According to r²SCAN, TaTi3C2Al2 [Pmm2] has a computed band gap of 0.0 eV.
According to GGA-PBEsol, Al6Eu2MgZn [C222] has a computed band gap of 0.0 eV.
According to optPBE-vdW, As3CoMn [Cmmm] has a computed band gap of 0.0 eV.
At the GGA-PBEsol level, Be2Cd4HgMgTe8 [Imm2] (+3.6% shear strain between [001] and [010]) shows a computed band gap of 0.8 eV.
At the HSE level, NaSr2Fe2N3 [C2/c] (-3% uniaxial strain along [100]) shows a computed band gap of 1.7 eV.
At the HSE level, AsBr2SbSr4 [I-4m2] shows a computed band gap of 1.7 eV.
At the rVV10 level, C3H9In [P42/n] (at 3 GPa) shows a computed band gap of 3.6 eV.
According to HSE12s, MnGe [P6/mmm] (no spin) has a computed band gap of 0.0 eV. In the lab, MnGe (P213) shows a band gap of 0 eV (a metal, no gap).